First-principles data

Task: estimate the optB88-vdW result for BiK₂CPO₇ (No. 11).
Answer: calculated band-gap energy 3.92 eV

Task: estimate the LDA result for RbVCrO6 (Imma).
Answer: distance from oxygen to the furthest atom in its first coordination sphere 1.829 Å

Task: estimate the HSE06@PBE result for ZnCaAsI (No. 160).
Answer: calculated minimum direct band gap 1.829 eV

Q: What does PBEsol give for MgCdZn2S4 (P3m1) (-1.5% uniaxial strain along [0001])?
A: The atomic volume is 21.2 Å³ per atom.

Q: What does WC give for TaZrSiN (No. 160)?
A: The DOS near E_F (about ±0.2 eV) is 0.379 states/eV per atom and the mean Fermi velocity ⟨v_F⟩ is 4.086 10⁵ m/s.

Task: estimate the LDA result for IrInP (F-43m).
Answer: DOS near E_F (about ±0.2 eV) 0.502 states/eV per atom and mean Fermi velocity ⟨v_F⟩ 5.835 10⁵ m/s

As measured, Cd2CaP2 (P-3m1) has a band gap of 1.58 eV (powder, photoluminescence).
Task: estimate the PBEsol result for Cd₂CaP₂ (No. 164).
Answer: calculated minimum direct band gap 0.875 eV

Task: estimate the PBE result for Ga6NP5 (C222) (+1.2% biaxial strain in the (001) plane).
Answer: atomic volume 19.3 Å³ per atom

Task: estimate the LDA result for ordered TaW₀.₅Mo₀.₅Se₄ (No. 156) (uniaxial strain ε = +1.5% along [112̄0]).
Answer: calculated band-gap energy 0.00 eV

Q: What does CHGNet 0.3.0 (machine-learned potential) give for SnFe₃ (No. 221)?
A: The speed of sound (longitudinal, polycrystalline) is 4.155 km s⁻¹, the polycrystalline transverse sound velocity is 1.877 km s⁻¹ and the θ_D^el is 261.8 K.

Q: What does r2SCAN give for ordered Sn₀.₂₅Ge₀.₂₅Si₀.₅O₂ (No. 47)?
A: The CBM effective mass is 0.33 m₀.

Task: estimate the r2SCAN result for SnNiCuAg (No. 216).
Answer: DOS near E_F (about ±0.2 eV) 0.374 states/eV per atom and mean Fermi velocity ⟨v_F⟩ 8.914 10⁵ m/s